Hf7As2P2 [Imm2]
functional: r2SCAN
unscreened plasma energy of free electrons: 2.72 eV
least unscreened plasma energy over polarisations: 2.05 eV
lowest plasmon: 19.41 eV
sunlight absorbed by an opaque piece: 48 %
daylight through a 10 nm film: 26 %
width of hyperbolic range: 0.00 eV

Cs3HSe2O8 phase III
functional: r2SCAN
volume: 20 Å³ per atom
measured: Cs3HSe2O8 (P21/m): volume = 18.88 Å³/atom (diffraction)

anti-K2NiF4-type Ca4P2O
functional: r2SCAN
mean Bader charge (Ca): 1.44 e
mean Bader charge (P): -2.12 e
mean Bader charge (O): -1.52 e

SrLaCuTe3 [Cmcm]
functional: r²SCAN+rVV10
hole mass (along c): 0.78 m_e
hole mass (along a): 0.99 m_e
hole mass (along b): 1.3 m_e

Sc3FeCo8 [R3m]
functional: r2SCAN
states at the Fermi level per eV per atom of its element (Sc 3d): 0.45
states at the Fermi level per eV per atom of its element (Fe 3d): 0.88
states at the Fermi level per eV per atom of its element (Co 3d): 1.04

Rb3CoO2 [Pnma]
functional: r2SCAN
shear modulus: 8.7 GPa
Young's modulus: 23.5 GPa
Poisson ratio: 0.35
density: 3.94 g/cm³
hydrostatic bulk modulus: 25.4 GPa
universal anisotropy index: 0.24

CoFeF4 [Pnc2]
functional: HSE06
calculated band gap: 3.6 eV

V5Si [Cmmm]
functional: r2SCAN
electrons per atom (filled shells, V 3d): 4.0
band centre from the Fermi level (filled shells, V 3d): -1.49 eV
electrons per atom (filled shells, Si 3p): 3.2
band centre from the Fermi level (filled shells, Si 3p): -3.68 eV

Na2CdSnBr6 [R3]
functional: HSE06
calculated least direct gap: 3.39 eV
calculated band gap with spin-orbit coupling: 3.02 eV
calculated least direct gap with spin-orbit coupling: 3.35 eV

vanadium pentafluoride (VF5) [Pnma]
functional: HSE06
calculated least direct gap: 4.80 eV
calculated band gap with spin-orbit coupling: 4.79 eV

CuZnSi2O6 [C2/c]
functional: r²SCAN+U
energy above hull: 39 meV/atom
density: 4.22 g/cm³

CaPt2GaGe [P4/nmm]
functional: r2SCAN
field gradient Vzz (Ca): 1.22 ×10²¹ V/m²
field gradient's asymmetry (Ca): 0.00
quadrupole coupling size (Ca): 1.21 MHz
highest NQR line (Ca): 0.259 MHz
field gradient Vzz (Ga): -5.91 ×10²¹ V/m²
field gradient's asymmetry (Ga): 0.00

Cs2TlAcBr6 [P21/c]
functional: r²SCAN+rVV10
energy above hull: 59 meV/atom
cohesive energy: 3.60 eV/atom
density: 4.64 g/cm³
formation energy with spin-orbit coupling: -1.916 eV/atom

Mn2HfSnO6 [R3]
functional: r²SCAN+U
effective density of valence states at 300 K: 4.4e+20 per cm³
distance to the next valence band of its spin: 0.00 eV
distance to the valence top of the other spin: 0.03 eV

ordered W0.5Mo0.5Si2 [P4/mmm]
functional: r2SCAN
states at the Fermi level: 0.067 per eV per atom

RbNpV2O8 [C2/m]
functional: r2SCAN
magnetic moment: 0.2 μB per atom

VFe6Ge [P4/mmm]
functional: r2SCAN
electrons per atom (filled shells, V 3d): 3.9
band centre from the Fermi level (filled shells, V 3d): -2.71 eV
electrons per atom (filled shells, Fe 3d): 6.8
band centre from the Fermi level (filled shells, Fe 3d): -2.75 eV
electrons per atom (filled shells, Ge 4s): 1.5
band centre from the Fermi level (filled shells, Ge 4s): -10.12 eV

Rb2InSbI6 [R3]
functional: r²SCAN+rVV10
quadrupole coupling size (Sb): 2.26 MHz
highest NQR line (Sb): 0.679 MHz

LiPbYS3 [C2/m]
functional: r2SCAN
distance to the next valence band: 0.50 eV

V5Cr4Ga [P4/mmm]
functional: r2SCAN
volume: 13 Å³ per atom

VFe4 [I4/m]
functional: r2SCAN
magnetisation: 1.55 T
spin polarisation at Fermi level: 9 %

Zr3Pd2ZnAl3 [P-62m]
functional: r2SCAN
resistivity times mean free path along worst axis: 21.2 ×10⁻¹⁶ Ω m²

Re6IrPd [P-6m2]
functional: r2SCAN
field gradient Vzz (Pd): -2.48 ×10²¹ V/m²
field gradient's asymmetry (Pd): 0.00
quadrupole coupling size (Pd): 39.6 MHz
highest NQR line (Pd): 11.9 MHz

Sr2Pt5Si3 [Ibam]
functional: r2SCAN
electrons per atom (filled shells, Pt 5d): 9.1
band centre from the Fermi level (filled shells, Pt 5d): -3.82 eV
electrons per atom (filled shells, Si 3p): 2.9
band centre from the Fermi level (filled shells, Si 3p): -4.21 eV

RbTl2CrBr6 [R-3]
functional: r²SCAN+U+rVV10
electron mass (in the ab plane): 2.6 m_e
electron mass (along c): 2.5 m_e

ZrRu3Ga2 [P4/mmm]
functional: r2SCAN
mean Bader charge (Zr): 1.57 e
mean Bader charge (Ru): -0.82 e
mean Bader charge (Ga): 0.45 e

Cs2CoPd3F12 [P-1]
functional: HSE06
calculated least direct gap: 2.03 eV

Li2AgBiBr6 [C2]
functional: r²SCAN+SOC
r2SCAN gap with the coupling: 2.22 eV

MgAlVO4 [Imma]
functional: r²SCAN+U shifted to the HSE06 gap
refractive index at 589 nm (along a): 1.85
refractive index at 589 nm (along b): 1.90
refractive index at 589 nm (along c): 1.93

Sr2AgIn [Fm-3m]
functional: r2SCAN
permittivity at 633 nm (ε1): 1.8
permittivity at 633 nm (ε2): 8.8

K2CuVSe4 [Fddd]
functional: r²SCAN+rVV10
field gradient Vzz (K): 0.42 ×10²¹ V/m²
field gradient's asymmetry (K): 0.58
quadrupole coupling size (K): 0.613 MHz
highest NQR line (K): 0.323 MHz
field gradient Vzz (Cu): -1.23 ×10²¹ V/m²
field gradient's asymmetry (Cu): 0.51

In2Ga8Al [P4/mmm]
functional: r2SCAN
interband ε2 (3 eV): 7.8
interband ε2 (5 eV): 2.0